Calculated properties

Q: What does PBEsol+SOC give for TiMo₅N₆ (space group C2/m, #12)?
A: The density of states within about 0.4 eV of the Fermi level is 0.400 states/eV per atom.

Q: What does HSE06@PBE give for ordered Ca₃Si₀.₅Ge₀.₅O (space group Imm2, #44)?
A: The computed smallest direct gap is 0.808 eV.
In experiments on Ca3Si0.5Ge0.5O (alloy, Pnma), the band gap is 0.84 eV (diffuse reflectance).

Task: estimate the GGA-PBEsol result for VMoN₂ (space group P6̄m2, #187).
Answer: density of states within about 0.2 eV of the Fermi level 0.388 states/eV per atom and mean Fermi velocity 3.779 10⁵ m/s

Task: estimate the GGA-PBE result for IrAgCdSn (space group P21) (+1.6% biaxial strain in the (100) plane, other dimensions held).
Answer: density of states within about 0.2 eV of the Fermi level 0.257 states/eV per atom, energy relative to the unstrained cell 5.305 meV/atom and mean in-plane stress, positive in tension 2.833 GPa

Task: estimate the PET-MAD-S 1.6 (machine-learned potential) result for AuIn₄ (space group Ccce, #68) (biaxially strained by -2% in the (010) plane).
Answer: energy relative to the unstrained cell 4.090 meV/atom and mean in-plane stress, positive in tension -1.412 GPa

Q: What does SevenNet-0+D3(BJ) (machine-learned potential) give for YLuO₃ (space group R3̄c, #167) (remark: without LO-TO splitting)?
A: The highest zone-center phonon frequency is 646 cm-1.

Task: estimate the GGA-PBEsol result for rock-salt TiC (space group Fm-3m) (+0.75% biaxial strain in the (001) plane).
Answer: computed band gap 0.00 eV

Q: What does PBE0 give for H4PF (space group P63mc)?
A: The computed band gap is 7.07 eV.